Within MACE-MPA-0 (a learned potential that was trained on PBE), at its own relaxed structure and not DFT's, YCu2 (Imma, orthorhombic) is found to have an atomic volume of 18.2 Å³ per atom. In experiments on it, the volume is 18.07 Å³/atom (diffraction).
Within optB86b-vdW, hexagonal Mn5Si3 is found to have an atomic volume of 11.3 Å³ per atom. In experiments on Mn5Si3 (P63/mcm), the volume is 12.38 Å³/atom (diffraction).